{"compound": "Au3Cu2", "space_group": "P-3m1", "system": "+1.2% uniaxial strain along [11-20]", "method": "DFT-r2SCAN", "volume [Å^3/atom]": 16.4}
{"compound": "C4H5AsO4S", "space_group": "P-1, triclinic", "method": "rVV10", "volume [Å^3/atom]": 11.9}
{"compound": "NiMo4Ta", "space_group": "P3m1, trigonal", "method": "DFT-PBEsol", "volume [Å^3/atom]": 15.2}
{"compound": "Sn2MgO3", "space_group": "C2/m, monoclinic", "system": "-3% biaxial strain parallel to (001)", "method": "r²SCAN+D3(BJ)", "volume [Å^3/atom]": 15.8}
{"compound": "C3F6", "space_group": "P-1", "system": "at 4 GPa", "method": "DFT (LDA)", "volume [Å^3/atom]": 9.8}
{"compound": "Mg2AlVO6", "space_group": "R3", "method": "TM", "volume [Å^3/atom]": 9.6}
{"compound": "Ir5CrSc6", "space_group": "Immm, orthorhombic", "system": "at p = 3 GPa", "method": "DFT-PBEsol", "volume [Å^3/atom]": 16.1}
{"compound": "SnMg2Cs4Si", "space_group": "Amm2, orthorhombic", "method": "DFT-r2SCAN", "volume [Å^3/atom]": 45.2}
{"compound": "Ba2SbGeAs", "space_group": "P21/m", "method": "DFT-PBEsol", "volume [Å^3/atom]": 32.7}
{"compound": "Ta2MoWSi2C6", "space_group": "Cm", "system": "+1.2% biaxial strain in the (001) plane", "method": "r²SCAN+D3(BJ)-ATM", "volume [Å^3/atom]": 12.5}
{"compound": "RbMgBiCl6", "space_group": "P312", "system": "at 4.5 GPa", "method": "PBEsol+D3(BJ)", "volume [Å^3/atom]": 25.5}
{"compound": "CdHg3S4", "space_group": "P-43m", "system": "-3% biaxial strain in the (110) plane", "method": "DFT-r2SCAN", "volume [Å^3/atom]": 25.3}
{"compound": "Al3AgPr", "space_group": "I4mm, tetragonal", "method": "DFT-HSE06", "volume [Å^3/atom]": 20.6}
{"compound": "HgLi2GeS3Se", "space_group": "Cm, monoclinic", "method": "DFT-r2SCAN", "volume [Å^3/atom]": 22.0}
{"compound": "hexagonal Li3Sb", "space_group": "P63/mmc", "system": "+3.6% biaxial strain in the (0001) plane", "lab value": "unstrained Li3Sb (P63/mmc): volume 19.88 Å³/atom (diffraction)", "method": "PET-MAD-S 1.6 (machine-learned potential)", "volume [Å^3/atom]": 21.1}
{"compound": "SnZnSe2", "space_group": "P3m1", "system": "at 2 GPa", "method": "vdW-DF2", "volume [Å^3/atom]": 29.5}
{"compound": "C3H20N4S10", "space_group": "Fmm2, orthorhombic", "method": "r²SCAN+rVV10", "volume [Å^3/atom]": 13.5}
{"compound": "Co2CuAl3", "space_group": "P4/mmm", "system": "+1.5% biaxial strain in the (100) plane", "method": "DFT-PBEsol", "volume [Å^3/atom]": 12.0}
{"compound": "RuMo5Ge2", "space_group": "P-4m2, tetragonal", "method": "DFT-PBEsol", "volume [Å^3/atom]": 14.6}
{"compound": "Cu3CoMg4", "space_group": "P4/mmm, tetragonal", "method": "DFT-r2SCAN", "volume [Å^3/atom]": 15.0}
{"compound": "MnMo2Ti", "space_group": "F-43m, cubic", "method": "DFT-PBEsol", "volume [Å^3/atom]": 14.0}
{"compound": "CdLa2BaS5", "space_group": "I4/mcm, tetragonal", "method": "DFT-PBEsol", "volume [Å^3/atom]": 24.5}
{"compound": "PdIr5", "space_group": "P4/mmm, tetragonal", "method": "BLYP", "volume [Å^3/atom]": 15.4}
{"compound": "VTiZr2S8", "space_group": "P-3m1, trigonal", "method": "DFT (LDA)", "volume [Å^3/atom]": 18.6}